DFT results

Q: What does SevenNet-0 (machine-learned potential) give for potassium iodate (space group P1, triclinic) (remark: doubtful)?
A: The atomic volume is 18.7 Å3/atom.
Experimentally, KIO3 (P1) has a volume of 17.78 Å³/atom (diffraction).

Task: estimate the PET-MAD-S 1.6+D3(BJ) (machine-learned potential) result for ordered W0.5Mo0.5S0.5Se1.5 (space group Pmn21, orthorhombic).
Answer: atomic volume 20.1 Å3/atom

Q: What does PBE give for SnSi7 (space group P-43m)?
A: The atomic volume is 22.1 Å3/atom.

Q: What does r²SCAN give for tantalum niobium vanadium nitride (Ta2Nb3VN6) (space group P3m1, trigonal) (P3m1 order with 10% unlike pairs)?
A: The atomic volume is 10.5 Å3/atom.

Q: What does Stillinger-Weber (force field) give for wurtzite cadmium monosulfide (space group P63mc, hexagonal) (-0.8% biaxial strain in the (0001) plane)?
A: The atomic volume is 24.5 Å3/atom.
Measurements on unstrained CdS (P63mc) find a volume of 25.12 Å³/atom (diffraction).

Q: What does PET-MAD-S 1.6 (machine-learned potential) give for SnCsIBr2 (space group P4/mmm, tetragonal) (+2% uniaxial strain along [110])?
A: The atomic volume is 42.5 Å3/atom.

Task: estimate the EAM (force field) result for Fe3Ni (space group Fm-3m) (at 6 GPa).
Answer: atomic volume 11.3 Å3/atom

Q: What does PET-OMat-S (machine-learned potential) give for hafnium chromium aluminum carbide (HfCrAlC) (space group P63mc, hexagonal)?
A: The atomic volume is 13.9 Å3/atom.

Task: estimate the MACE-MPA-0 (machine-learned potential) result for CrAlHfN3 (space group I4mm).
Answer: atomic volume 9.9 Å3/atom

Task: estimate the r²SCAN result for Si3Ge3N8 (space group Pm).
Answer: atomic volume 11.3 Å3/atom

Task: estimate the r²SCAN result for ordered IrPtGe0.5Si1.5 (space group Pm, monoclinic) (-1% biaxial strain in the (001) plane).
Answer: atomic volume 14.8 Å3/atom

Q: What does rVV10 give for Ge2C3 (space group R3m, rhombohedral) (at 6 GPa)?
A: The atomic volume is 11.0 Å3/atom.

Q: What does AM05 give for ordered PbZr0.5Ti0.5O3 (space group P4/mmm, tetragonal) (remark: doubtful)?
A: The atomic volume is 13.1 Å3/atom.

Task: estimate the LDA result for VTi2CN2 (space group C2/m, monoclinic).
Answer: atomic volume 9.0 Å3/atom

Q: What does PBEsol give for PdAuAgBi intermetallic (space group R-3m, rhombohedral) (at 10 GPa)?
A: The atomic volume is 17.4 Å3/atom.

Q: What does PET-OMAD-S (machine-learned potential) give for ordered Ge0.75Si1.25C (space group Pm, monoclinic)?
A: The atomic volume is 13.4 Å3/atom.